First-principles data

When CsRbGe2Cl6 in Pm is calculated with LDA, the formation energy is -1.50 eV per atom.
We ran PBE on monoclinic Ge₃C in P2/m and found that its formation energy is 0.52 eV per atom.
When tetragonal TlNiSb₂ in P4̄m2 is calculated with PBEsol, the formation energy is 0.14 eV per atom.
When orthorhombic AlGaNAs in Pmm2 is calculated with PBE, the formation energy is -0.33 eV per atom.
We ran LAK on SiC in P-6m2 (remark: doubtful: it includes the strain energy of another functional's geometry) and found that its formation energy is 1.27 eV per atom. As measured, SiC (β, cubic, F-43m) has a formation enthalpy of -65.3 kJ/mol (298 K).
We ran MACE-MPA-0 (machine-learned potential) on MnAuNiGe in F-43m and found that its formation energy is 0.04 eV per atom.
When rhombohedral MgY₄ScRh₂ in R3̄m is calculated with optB88-vdW (remark: doubtful: it includes the strain energy of another functional's geometry), the formation energy is -0.33 eV per atom.
We ran PBEsol on hexagonal Mo₂RuN₃ in P6̄m2 and found that its formation energy is -0.17 eV per atom.
When monoclinic scandium aluminate (ScAlO₃) in C2/c is calculated with PBEsol, the formation energy is -3.46 eV per atom.
We ran MACE-MPA-0 (machine-learned potential) on hexagonal TiNbCo₆ in P6̄m2 and found that its formation energy is -0.18 eV per atom.
When cubic WAl₁₂ in Im3̄ is calculated with SevenNet-0 (machine-learned potential), the formation energy is -0.12 eV per atom.
We ran PET-OMat-S (machine-learned potential) on orthorhombic ScAuZn in Cmcm and found that its formation energy is -0.62 eV per atom.
When AuInSn in Cm is calculated with PW91 (remark: doubtful: it includes the strain energy of another functional's geometry), the formation energy is -0.15 eV per atom.
When tetragonal SrAg₂Si₂ in I4/mmm is calculated with PET-OMat-S (machine-learned potential), the formation energy is -0.30 eV per atom.
We ran r²SCAN on HfTiSi2O8 in Immm and found that its formation energy is -3.14 eV per atom.
We ran r²SCAN on hexagonal gallium phosphide (GaP) in P6̄m2 (remark: doubtful: it includes the strain energy of another functional's geometry) and found that its formation energy is 0.15 eV per atom. When GaP (F-43m) is measured, the formation enthalpy is -0.535 eV per atom (from red phosphorus, at 298 K, by solution calorimetry in liquid tin).